Computed values

compound & symmetry & case & method & remark & result \\
\hline
monoclinic SrLaMgSbO$_6$ & P2$_1$, no. 4 & - & a hybrid's calculation of manganese's light (HSE06 ΔSCF on r2SCAN+U's structure, scaled to measurement) & - & Mn²⁺ emission energy 1.89 eV \\
rhombohedral ScSiTe$_3$ & R$\bar{3}$, no. 148 & - & r2SCAN+rVV10 & - & density 4.96 g/cm³; cohesive energy 4.11 eV atom⁻¹ \\
trigonal K$_2$BaHgTe$_2$ & P$\bar{3}$m1, no. 164 & - & r2SCAN+rVV10 & - & V/N 36.0 A^3/atom \\
Mg13Cd7Zn14SnSe35 & P1 & - & HSEsol & - & V/N 25.0 A^3/atom \\
monoclinic MgV$_2$O$_6$ & C2/m, no. 12 & - & DFT-r2SCAN & - & clamped-ion permittivity ε$_∞$ computed with the r2SCAN functional 3.89 \\
orthorhombic LaTa$_2$N$_4$ & Cmcm, no. 63 & - & DFT-r2SCAN & - & density 10.63 g/cm³; signed distance to the hull of all other phases (positive above) 2 meV per atom; cohesive energy 7.02 eV atom⁻¹; N(E$_F$) 0.18 per eV per atom \\
hexagonal TiMo$_2$In$_2$C$_2$ & P6$_3$/mmc, no. 194 & (0001) surface & the study of adsorption in HSE06 (starting from r2SCAN's structures) & - & adsorption energy E$_{ads}$ of H at the HSE06 level 0.03 eV \\
tetragonal HfTa$_3$SiB$_3$O$_{16}$ & P$\bar{4}$m2, no. 115 & - & DFT-r2SCAN & - & V/N 9.3 A^3/atom \\
tetragonal Rh$_2$MnSb & - & - & DFT-r2SCAN & - & maximum atomic magnetic moment μ$_{max}$ 3.97 μ_B; volume magnetization μ$_{0M}$ 0.85 T; magnitude of the spin polarization at the Fermi level 5 %; energy of the lowest non-ferromagnetic order relative to the ferromagnetic state 16 meV per magnetic atom \\
monoclinic Cu$_2$SiTe$_3$ & Cc, no. 9 & (100) surface & r2SCAN+rVV10 & may be polar & specific surface energy 0.52 J/m² \\
trigonal Hf$_2$AsN$_2$ & P$\bar{3}$m1, no. 164 & - & DFT-r2SCAN & - & bulk modulus B$_0$ 154 GPa \\
orthorhombic Fe$_2$NiAl$_3$ & Pmmm, no. 47 & (013) surface & DFT-r2SCAN & - & specific surface energy 1.80 J/m² \\
orthorhombic CsLiBa$_2$Th$_4$N$_3$F$_{13}$ & Cmmm, no. 65 & - & r2SCAN+rVV10 & - & V/N 15.6 A^3/atom \\
monoclinic BaMn$_3$(P$_2$O$_7$)$_2$ & P2$_1$/c, no. 14 & (101) surface & r2SCAN+U & - & specific surface energy 0.78 J/m² \\
trigonal MgCdSeS & P3m1, no. 156 & - & r2SCAN+rVV10 & - & formation energy per atom -1.15 eV atom⁻¹ \\
Ca2CdZnAs2S & R3m & - & r2SCAN+rVV10 & - & shear modulus 36 GPa; elastic modulus (E) 91 GPa \\
triclinic LuBiSc$_2$(BO$_3$)$_4$ & P1, no. 1 & - & DFT-r2SCAN & - & formation energy per atom -2.95 eV atom⁻¹ \\
orthorhombic Pt$_4$AgSn$_5$ & Cmcm, no. 63 & (010) surface & DFT-r2SCAN & - & vacuum work function 4.44 eV \\
monoclinic CaYMgNbO$_6$ & P2$_1$, no. 4 & - & DFT-r2SCAN & - & formation energy per atom -3.34 eV atom⁻¹ \\
monoclinic Co$_9$Ga$_8$Sb$_2$ & C2/m, no. 12 & - & DFT-r2SCAN & - & magnetization M 0.00 Bohr magnetons per atom \\
Bi2SeS2 & R-3m & - & DFT-HSE06 & - & calculated direct gap E$_g$^dir 1.35 eV \\
orthorhombic Co$_2$PtN & Cmcm, no. 63 & - & DFT-r2SCAN & - & shear modulus 81 GPa; elastic modulus (E) 213 GPa \\
monoclinic BiInO$_2$(OH)$_2$ & Cm, no. 8 & - & r2SCAN+rVV10 & - & density 6.45 g/cm³; signed distance to the hull of all other phases (positive above) 111 meV per atom; cohesive energy 3.99 eV atom⁻¹ \\
Ru2TaGe & I4/mmm & - & DFT-r2SCAN & - & magnetization M 0.00 Bohr magnetons per atom \\